{"formula": "L12 TiPd3", "sg": "Pm-3m", "xc": "DFT-PBEsol", "remark": "doubtful: the average over energy may be far from the value at the Fermi level itself, and can even change the other way", "N(E) within ~0.4 eV of EF [states/eV per atom]": 0.872}
{"formula": "monoclinic Pt11In5", "sg": "P2/m", "case": "point defect v_Pt^{0} (site 3 of 7), 32-atom cell", "xc": "DFT (r2SCAN)", "average outward breathing displacement of the defect's nearest neighbours [Å]": -0.046, "maximum host-atom displacement [Å]": 0.160}
{"formula": "monoclinic InGeTe3", "sg": "P21/m", "case": "(010) facet, 6.4 Å film", "xc": "DFT (r2SCAN)", "WF [eV]": 5.4}
{"formula": "monoclinic ordered Ga1.5Al0.5NAs", "sg": "Cm", "case": "(010) facet, 3.5 Å film", "xc": "hybrid DFT (HSE06)", "E_vac − E_CBM [eV]": 2.8}
{"formula": "tetragonal CaAlSi", "sg": "I41md", "case": "(100) facet, 4.2 Å film", "xc": "hybrid DFT (HSE06)", "remark": "doubtful", "E_vac − E_CBM [eV]": 2.9}
{"formula": "hexagonal ordered W0.5Mo0.5SSe", "sg": "P-6m2", "case": "point defect Cr_W (next to 6 S), 1 in 6", "xc": "DFT (r2SCAN)", "computed electronic gap between occupied and empty levels [eV]": 0.000}
{"formula": "monoclinic ordered Zr0.5Ti0.5Te2", "sg": "P2/m", "xc": "r2SCAN+D3(BJ)", "N(E) within ~0.4 eV of EF [states/eV per atom]": 0.389}
{"formula": "tetragonal TaMo2", "sg": "P4/mmm", "case": "(110) facet, 9.0 Å film", "xc": "WC", "remark": "doubtful: it includes the strain energy of another functional's geometry", "surface energy σ [J/m2]": 3.1}
{"formula": "orthorhombic CuBiS2", "sg": "Fdd2", "xc": "MACE-MPA-0+D3(BJ) (machine-learned potential)", "remark": "doubtful: it relaxed to a cell whose proportions differ from the given one's by over 8%", "average volume per atom [Å³/atom]": 21, "lab value": "CuBiS2 (Pnma): volume 21.81 Å³/atom (diffraction)"}
{"formula": "orthorhombic Ca2CdBi2", "sg": "Cmc21", "case": "(100) facet, 9.5 Å film", "xc": "HISS", "computed minimum vertical band gap [eV]": 0.795}
{"formula": "LuPb2", "sg": "I4/mmm", "case": "(101) surface, 3.6 Å film", "xc": "r2SCAN+rVV10+SOC", "N(E) within ~0.2 eV of EF [states/eV per atom]": 0.616}
{"formula": "monoclinic ordered Hf0.5Ti0.5SeTe", "sg": "Cm", "case": "two-dimensional structure, 2 layers", "xc": "rVV10", "WF [eV]": 5.1}
{"formula": "tetragonal ordered Hf0.5Zr1.5Pd", "sg": "P4mm", "xc": "PET-MAD-S 1.6 (machine-learned potential)", "bulk elastic modulus [GPa]": 103}
{"formula": "tetragonal CaIr2SiGe", "sg": "P4/nmm", "case": "(100) facet, 4.1 Å film", "xc": "DFT (r2SCAN)", "mean distance to the closest neighbouring atom [Å]": 2.469, "slab thickness between the outermost nuclei [Å]": 2.181, "shortest interatomic contact [Å]": 2.328}
{"formula": "monoclinic SrLaCuTe3", "sg": "P21/m", "xc": "r2SCAN-L", "computed band-gap energy [eV]": 0.7}
{"formula": "rhombohedral Mg2Au4AgAl", "sg": "R-3m", "xc": "hybrid DFT (HSE06)", "remark": "doubtful: it includes the strain energy of another functional's geometry", "formation energy [eV atom⁻¹]": -0.4}